crystal	space group	system	observed	theory	remark	calculated band gap [eV]
ZrTiSi2	Pmm2	-	-	LDA	-	0.00
Sc2InN3	C2/m	+0.75% strain applied along the [001] axis	-	LDA	-	0.91
ZnCdSSe	Pm	-	Cd0.5Zn0.5S0.5Se0.5 (wurtzite, P63mc): band gap = 2.45 eV (film, 300 K, optical transmission)	GLLB-SC	-	1.90
GeSi11	Cm	on the lattice of SnSi11	-	GFN1-xTB (tight binding)	-	0.53
Mn	Fmmm	external pressure of 5 GPa	Mn (β, P4132) at ambient pressure: band gap = 0 eV (metallic, no gap)	PBE	-	0.00
BeBi3PS4	P-43m	-	-	PBE	-	0.52
Ag2BC2	I4/mmm	-	-	PBEsol	-	0.00
Pb3Si3N8	P-6	-	-	PBEsol	doubtful: the gap is so narrow that the bands may be crossed or inverted	0.05
In2GaAs2Sb	I4mm	-	-	PBE	-	0.00
MgIn2GeO6	P-6m2	-	-	HSE06@PBE	-	1.48
Sn2S3Se	P3m1	-	-	GW (G0W0 from LDA)	-	0.90
InGaAs2	P3m1	-	Ga0.5In0.5As (alloy): band gap = 0.8 eV (polycrystal, 100 K, direct, n = 5e16 to 2.5e18 cm-3, photoconductivity)	HSE06	-	0.28
TaTi3Si2Ge2	Pmmm	-	-	BLYP	-	0.00
Mg3ZnO4	Pmmm	+3.38% shear strain between [001] and [100]	-	HSE06@PBE	-	4.65
WO2F	P4/mmm	-	-	PBE	-	0.00
monoclinic CsHSO4	-	ε_biax = -0.5% in the (100) plane	-	HSE06@PBE	-	7.21
Ba2CaHf3O9	P-3m1	-	-	r²SCAN	-	4.21
CdZn2SSe2	P3m1	-	-	HSE06@PBE	-	2.22
calcite-type GaBO3	R-3c	+1% biaxial strain in the (10-10) plane	-	HSE06@PBE	-	5.92
CdMg4O5	I-4m2	ε_biax = -0.8% in the (001) plane	-	B3LYP	-	3.76
ZnPbCl6	R-3	-	-	r2SCAN+D3(BJ)	-	1.04
BiSbS3	-	free-standing 2D crystal, -0.8% in-plane biaxial strain	-	LDA	-	0.83
PbZrO2Se	P4/mmm	-	-	r²SCAN	-	1.36
Sr2ZrTiO6	I4/m	-	-	PBE	-	2.53
cubic ZrO2	Fm-3m	-	band gap = 5.8 eV (cubic fluorite, indirect)	PBEsol	-	3.24
MoSSe	-	free-standing 2D crystal	-	HSEsol	-	2.26
BaAl2ZrO6	P4/mmm	-	-	HSE06@PBE	-	3.59
Sr2HfPbO6	Amm2	-	-	r²SCAN	-	1.26
In5AlP4As2	P3m1	ε_biax = -2% in the (0001) plane	-	HSE06@PBE	-	1.11
wurtzite AlN	P6_3mc	+0.75% [0001]/[1-100] shear strain	unstrained AlN (2H wurtzite, P63mc): band gap = 6.3 eV (direct)	GW (G0W0 from PBE)	-	5.78
CePd2Ge2	I4/mmm	external pressure of 8 GPa	-	LDA	-	0.00
GeSc2Te4	-	free-standing 2D crystal, uniaxial strain of +2.4% parallel to the shortest primitive vector	-	HSE06	-	1.35